First-principles data

We ran MACE-MPA-0 (machine-learned potential) on Cd3Se2Te4Zn3 [Cm] and found that its lowest optical-branch frequency at the BZ center (negative for an imaginary mode) is 26.75 1/cm.

When Y5In intermetallic [P4/mmm] is calculated with r²SCAN+rVV10, the cell volume per atom is 30.8 A^3/atom.

When PtNiSi2 (platinum nickel silicide) [Pmc21] is calculated with r2SCAN, the electronic density of states near the Fermi level (within about 0.2 eV) is 0.220 states/eV per atom.

When Ta4NiIr7 intermetallic [C2/m] is calculated with PET-OMat-S (machine-learned potential) (remark: without LO-TO splitting), the ω_max(Γ) is 198 1/cm.

When CuAlSnTe4 [I-4] is calculated with PBEsol, the heat of formation is -0.21 eV/atom.

When Ti2TaZn intermetallic [P4/mmm] is calculated with PBEsol, the electronic density of states near the Fermi level (within about 0.2 eV) is 1.315 states/eV per atom, the mean Fermi velocity ⟨vF⟩ is 2.892 10⁵ m/s, the Drude plasma energy ħω_p averaged over directions is 4.876 eV, the unscreened plasma energy in the basal plane is 5.381 eV, the free-carrier plasma energy in the c direction is 3.662 eV and the direction-averaged ρλ is 7.334 10⁻¹⁶ Ω m².

We ran HSE06 on Al4AsPSb2 [Pmm2] and found that its heat of formation is -0.43 eV/atom.

When GeHfO8Ti2 [Cmmm] is calculated with r2SCAN, the heat of formation is -3.01 eV/atom.

When TaTiAu8 intermetallic [Cmmm] is calculated with SOGGA, the heat of formation is -0.14 eV/atom.

When SiC (R3m) is measured, the volume is 10.36 Å³/atom (diffraction). We ran Tersoff (force field) on SiC [P42/mnm] and found that its cell volume per atom is 10.5 A^3/atom.

When La3InS6 (lanthanum indium sulfide) [R3] is calculated with r²SCANh, the calculated smallest valence-to-conduction band gap at the same k-point is 3.002 eV.

We ran PBEsol on AlAs3In5P3 [P3m1] (remark: without LO-TO splitting) and found that its ω_max(Γ) is 359 1/cm.

When SrCaAgP (strontium calcium silver phosphide) [F-43m] is calculated with AM05, the cell volume per atom is 24.2 A^3/atom.

When HgZn4Se2Te3 [R3m] (-1.2% uniaxial strain along [11-20]) is calculated with r2SCAN, the c-axis length is 52.65 Å, the crystal density is 6.089 g/cm³, the average nearest-neighbor distance ⟨dNN⟩ is 2.574 Å, the shortest center-to-vertex distance in the Se coordination polyhedron is 2.461 Å, the maximum first-shell bond length around selenium is 2.638 Å and the avg. transverse strain εT is 0.347 %.

When unstrained Cu2S4SiZn (wurtz-stannite, Pmn21) is measured, the band gap is 2.97 eV (300 K, indirect). When wurtz-stannite Cu2S4SiZn ((001) biaxial strain, ε = -1.5%) is calculated with DD-RSH-CAM, the calculated energy band gap is 3.39 eV.

When AlGa3In2NP5 [Cm] is calculated with HSE06 (remark: doubtful: it includes the strain energy of another functional's geometry), the energy relative to the composition-weighted average of In5AlNP5 and Ga5AlNP5 in their Cm forms is -11.33 meV/atom.

We ran HSE06 on MgCd2S2Te [P3m1] (+1.5% biaxial strain in the (0001) plane) and found that its cell volume per atom is 28.2 A^3/atom.

As measured, GeP (tetragonal high-pressure phase (distorted NaCl), quenched, I4mm) has a density of 4.9 g/cm³ (X-ray density). When GeP [C2/m] is calculated with r²SCAN+D3(BJ), the crystal density is 3.973 g/cm³, the average nearest-neighbor distance ⟨dNN⟩ is 2.336 Å and the mean nearest-neighbour (NN) distance of germanium for a coordination number of 4 is 2.363 Å.

When WRh2 intermetallic [Immm] is calculated with r2SCAN, the electron-phonon mass enhancement parameter λ is 0.704 and the 300 K electron mean free path is 4.718 nm.

When inverse Heusler CoFe2Si is calculated with HISS, the calculated energy band gap is 0.00 eV.

In experiments on unstrained AgAlO2 (Pna21), the band gap is 2.95 eV (powder). We ran DD-RSH-CAM on 2H-AgAlO2 (+0.75% axial strain in the [1-100] direction) and found that its calculated energy band gap is 3.45 eV.

We ran r2SCAN on La2Ni2AlSi (lanthanum nickel aluminum silicide) [P4mm] and found that its crystal density is 5.931 g/cm³, its average nearest-neighbor distance ⟨dNN⟩ is 2.600 Å, its a is 4.186 Å, its c-axis length is 7.193 Å and its average Ni-site bond length (4 nearest neighbors) is 2.394 Å.

When MgBi4O8 (magnesium bismuth oxide) [P-1] ((001) biaxial strain, ε = +2%) is calculated with r2SCAN, the elastic strain energy is 6.110 meV/atom and the average of the two in-plane principal stresses (tension taken as positive) is 3.099 GPa.

When MgO6P2 [C2/m] (cell parameters taken from MgAs2O6) is calculated with rMS-RPBEl, the calculated energy band gap is 4.53 eV.

When CN2TiV2 [P3m1] is calculated with PBEsol, the bulk elastic modulus is 305 GPa.

We ran MACE-MPA-0 (machine-learned potential) on InB3Sb2As2 [Amm2] (-4.5% biaxial strain in the (001) plane) (remark: without LO-TO splitting) and found that its ω_max(Γ) is 487 1/cm.

When CaH4Mg3N4 [P2] is calculated with r2SCAN, the cell volume per atom is 10.5 A^3/atom.

When KNaZr2O6 [Cm] is calculated with PBEsol (remark: doubtful: two programs disagree under PBEsol), the hole effective mass (harmonic mean over directions) is 5.511 mₑ.

We ran optB86b-vdW on TaW3Mo3Al intermetallic [R3] and found that its cell volume per atom is 15.9 A^3/atom.

We ran HSE03 on CdCuZn2 [P4/mmm] (on the lattice of AgCuZn2) and found that its electronic density of states near the Fermi level (within about 0.2 eV) is 0.143 states/eV per atom.

We ran PBEsol+DMFT on HfFeGa5 intermetallic [P4/mmm] (-3.6% axial strain in the [100] direction) and found that its calculated energy band gap is 0.00 eV.

When As4BeGe2Zn [I-4] is calculated with WC, the cell volume per atom is 21.1 A^3/atom.